Computed values

At the DFT-PBEsol level, monoclinic Nb2TiVO8 [Cm, #8] shows a volume of 13 Å³/atom. According to DFT (LDA), monoclinic TiMoSe2Te2 [Pm, #6] has a volume of 22 Å³/atom. According to SevenNet-l3i5 (machine-learned potential), Heusler Ru2FeSn (+2.4% isotropic strain within the (001) plane) has a volume of 15 Å³/atom. In the lab, unstrained Ru2FeSn (Fm-3m) shows a volume of 14.91 Å³/atom (diffraction). According to DFT (LDA), ferroelectric LiNbO3 [R3c] has a volume of 10 Å³/atom. In experiments on it, the volume is 10.62 Å³/atom (293 K, diffraction). According to SevenNet-l3i5 (machine-learned potential), OsSbS [P21/c] (+4.5% uniaxial strain along [100]) has a volume of 19 Å³/atom. At the DFT-PBEsol level, monoclinic InGa4AlN6 [Cm, #8] (+1% isotropic strain within the (010) plane) shows a volume of 12 Å³/atom. At the CHGNet 0.3.0 (machine-learned potential) level, cubic CuRh2Se4 [Fd-3m, #227] (-1% isotropic strain within the (110) plane) shows a volume of 20 Å³/atom. At the MACE-MPA-0 (machine-learned potential) level, trigonal TaCrMoC3 [P3m1, #156] shows a volume of 10 Å³/atom.